Calculated properties

| formula | space group | case | method | mean atomic volume [Å³/atom] | expt. |
|---|---|---|---|---|---|
| In2SbAs | P4/mmm | - | r²SCAN | 26 | - |
| orthorhombic In1 La1 | #63 | - | r²SCAN | 33 | - |
| orthorhombic In1 O4 Ta1 | #65 | ε_[100] = +1%, uniaxial | r²SCAN | 12 | unstrained In1 O4 Ta1 (P2/c): volume 11.98 Å³/atom (diffraction) |
| trigonal Al2 La1 Si2 | #164 | - | r²SCAN | 22 | - |
| monoclinic Mo3 S3 Se2 Te1 | #8 | - | r²SCAN+rVV10 | 20 | - |
| tetragonal Pd1 Sn2 | #140 | - | PET-OMAD-S (machine-learned potential) | 21 | Pd1 Sn2 (I41/acd): volume 21.37 Å³/atom (diffraction) |
| L11 AuCu | - | - | AM05 | 14 | AuCu (P4/mmm): volume 14.39 Å³/atom (diffraction) |
| ZrV4W | F-43m | - | SevenNet-l3i5 (machine-learned potential) | 15 | - |
| cubic In1 Mg1 Pd1 Ru1 | #216 | under biaxial strain of -1.6% in the (111) plane | r²SCAN+D3(BJ) | 15 | - |
| hexagonal Al1 H1 N1 Na1 | #186 | - | PBEsol | 11 | - |
| trigonal Bi1 Ga1 O6 W1 | #149 | - | PET-OMat-S (machine-learned potential) | 13 | - |
| trigonal S6 Se2 Sn3 W1 | #156 | - | rVV10 | 23 | - |